First-principles data

Crystal  Space group  Theory  Average volume per atom [Å^3/atom]  observed
Gd3Os4Ge13  Pm-3n  r2SCAN  18.6  -
In2AlF5  P4/mmm, #123  r2SCAN  18.0  -
Ca3Th2PuAs6  C2/m, #12  r2SCAN+rVV10  26.8  -
PbSc2S4  Pnma, #62  r2SCAN  21.7  volume 21.40 Å³/atom (diffraction)
Pu2CuSi2  C2/m  r2SCAN  19.6  -
h-thulium orthoferrite  -  r2SCAN+U  12.1  TmFeO3 (Pnma): volume 11.10 Å³/atom (diffraction)
ordered Rb0.5K0.5Se  P-62m, #189  r2SCAN+rVV10  36.1  -
Y2CoPd  P4/mmm, #123  r2SCAN  20.5  -
lead pyrophosphate (Pb2P2O7)  P-1, #2  r2SCAN  14.1  volume 13.86 Å³/atom (diffraction)
Zr3Au4Zn2  C2/m, #12  r2SCAN  17.8  -
VFePd6  P4/mmm, #123  r2SCAN  14.4  -
Y2NiRh  P21/m, #11  r2SCAN  20.7  -
YbPu(BO3)2  R-3  r2SCAN+U  12.3  -
Ti2MoRu  P4/mmm, #123  r2SCAN  15.0  -
KCeAlS4  P21/m, #11  r2SCAN+rVV10  24.8  -
Rb2U2VS6  C2/m, #12  r2SCAN+rVV10  27.6  -
Sr2PdZn4Ge3  P-4m2, #115  r2SCAN  19.9  -
LaHTe  P-6m2, #187  r2SCAN  23.1  -
ZrVPt6  P4/mmm, #123  r2SCAN  15.6  -
Sc2HfC2  R-3m  r2SCAN  15.9  -
Y3MgIn2  Cmmm, #65  r2SCAN  26.7  -
Fr2LiLuCl6  Fm-3m, #225  r2SCAN+rVV10  28.1  -
Ba2AtBr3  P-4m2, #115  r2SCAN+rVV10  40.9  -
Sr3Zn7Ga4  C2/m, #12  r2SCAN  20.1  -